First-principles data

At the DFT (LDA) level, ordered Ba0.5Sr0.5Si2 (#71) (remark: doubtful: it includes the strain energy of another functional's geometry) shows a formation energy from the elements of -0.41 eV/atom.

At the DFT (PBEsol) level, sodium gallate (#122) shows a formation energy from the elements of -1.90 eV/atom.

At the rev-vdW-DF2 level, AlCoRhZr (#216) (remark: not the ground state) shows a formation energy from the elements of -0.73 eV/atom.

At the DFT (PBEsol) level, SbGaO3 (Pcca) shows a formation energy from the elements of -1.59 eV/atom.

At the DFT (PBEsol) level, ZrPdNiGe (F-43m) shows a formation energy from the elements of -0.57 eV/atom.

At the hybrid DFT (HSE06) level, GaZn2CuBa (#44) (remark: doubtful: it includes the strain energy of another functional's geometry) shows a formation energy from the elements of -0.20 eV/atom.

According to hybrid DFT (HSE06), Ga5N3P2 (#166) has a formation energy from the elements of 0.18 eV/atom.

According to rev-vdW-DF2, W3IrPt2 (P4/mmm) has a formation energy from the elements of -0.22 eV/atom.

According to PET-OMAD-S (machine-learned potential), ordered CdS0.2Se0.6Te0.2 (#107) has a formation energy from the elements of -0.41 eV/atom.

According to PET-MAD-S 1.6 (machine-learned potential), Cd2Ge (#225) has a formation energy from the elements of 0.11 eV/atom.

According to MS-B86bl, SnAg2BeTe4 (#121) (remark: doubtful: it includes the strain energy of another functional's geometry) has a formation energy from the elements of -0.17 eV/atom.

According to hybrid DFT (HSE06), InHg2AgTeSe3 (#8) has a formation energy from the elements of -0.40 eV/atom.

At the OFR2 level, PdTa2Sb3 (#115) shows a formation energy from the elements of -0.14 eV/atom.

At the DFT (r2SCAN) level, ordered Cd0.5Mg0.5S0.5Se0.5 (#156) shows a formation energy from the elements of -1.16 eV/atom.

According to DFT (LDA), ZnHgCdTe3 (#44) has a formation energy from the elements of -0.30 eV/atom.

At the DFT (PBEsol) level, Ca2MgS3 (Immm) shows a formation energy from the elements of -1.95 eV/atom.

According to PET-OMat-S (machine-learned potential), VPt2Ag (P4/mmm) has a formation energy from the elements of -0.38 eV/atom.

At the SevenNet-0 (machine-learned potential) level, Mg4Mn4Si3Ge (I4mm) (remark: not the ground state) shows a formation energy from the elements of -0.17 eV/atom.

At the r2SCAN+SOC level, CaAuZn2Sn (I4mm) shows a formation energy from the elements of -0.46 eV/atom.

According to vdW-DF3-opt1, Y4Ti4SiGe3 (I4mm) has a formation energy from the elements of -0.75 eV/atom.

At the r2SCAN+SOC level, Pb3Si2C3 (#42) shows a formation energy from the elements of 0.74 eV/atom.

According to PET-MAD-S 1.6 (machine-learned potential), Ga3ZnZr2 (#166) has a formation energy from the elements of -0.55 eV/atom.

According to hybrid DFT (HSE06), TiPdZnAl (F-43m) has a formation energy from the elements of -0.57 eV/atom.

At the PET-OMat-S (machine-learned potential) level, CuAsS (#164) shows a formation energy from the elements of -0.10 eV/atom. When CuAsS (Pnma) is measured, the formation enthalpy is -64.11 kJ/mol (298 K, EMF with Cu+ solid electrolyte).